First-principles data

- Al4NbTa3 in Pm, No. 6: r2SCAN+rVV10 V/N 16.5 Å3/atom
- Ti2S3Se in Pm, No. 6: rev-vdW-DF2 V/N 19.7 Å3/atom
- YMg2Sr in P4/mmm, No. 123: LDA V/N 29.1 Å3/atom
- Pt5Au in P4/mmm, -2.4% biaxial strain in the (001) plane: HSE12 V/N 15.4 Å3/atom
- CoKO2 in P4/nmm, No. 129: PBEsol (remark: not the ground state) V/N 14.2 Å3/atom [experiment: volume 14.36 Å³/atom (diffraction)]
- PbB2ZrO6 in R-3, No. 148: PBEsol V/N 12.3 Å3/atom
- Co2YGe2 in I4/mmm, No. 139, +3% equibiaxial strain in (001): PBEsol V/N 15.7 Å3/atom
- Zn2IrAl in I-4m2, No. 119: PBEsol V/N 13.6 Å3/atom
- PbSnAg2Br6 in Cm, No. 8, -1% equibiaxial strain in (001): r2SCAN V/N 36.5 Å3/atom
- Ti2LaNaO6 in C2/m, No. 12: SevenNet-0 (machine-learned potential) V/N 16.3 Å3/atom
- Cd3In2GaP3Se3 in Cm, +0.8% biaxial strain in the (010) plane: HSE06 V/N 26.4 Å3/atom
- Nb4Pd in C2/m: mBEEF V/N 16.9 Å3/atom
- BaSrAsCl in R3m, No. 160: r2SCAN V/N 34.0 Å3/atom
- Zn2CdMg5O8 in P4/mmm, No. 123: r2SCAN V/N 10.0 Å3/atom
- Ga4InP2Sb3 in R3m, No. 160, pressurized to 4 GPa: r2SCAN V/N 25.0 Å3/atom
- ZrYB4 in P6/mmm, No. 191, 1:1 superlattice: TM V/N 10.9 Å3/atom
- CsCl-type RhIn in Pm-3m: PET-OMAD-S (machine-learned potential) V/N 16.2 Å3/atom [experiment: volume 16.32 Å³/atom (diffraction)]
- PtTe2 in Pa-3: WC V/N 24.5 Å3/atom [experiment: PtTe2 (P-3m1): volume 24.43 Å³/atom (diffraction)]
- Sc4PAsBi2 in P2/m, No. 10: SevenNet-0 (machine-learned potential) V/N 23.3 Å3/atom
- MgZn4SSe4 in I-4m2, +2% uniaxial strain along [001]: PBEsol V/N 22.5 Å3/atom
- AlMnIr2 in P4/mmm, No. 123: BLYP V/N 14.6 Å3/atom
- GdGaAl3 in Fmm2: r2SCAN V/N 19.5 Å3/atom
- AlCuS2 in P6_3/mmc, No. 194, uniaxial strain ∥ [11-20]: +1.2%: r2SCAN+D3(BJ)-ATM V/N 18.4 Å3/atom [experiment: unstrained AlCuS2 (I-42d): volume 18.38 Å³/atom (diffraction)]
- Pd2ScZn2 in C2/m, No. 12: WC V/N 15.2 Å3/atom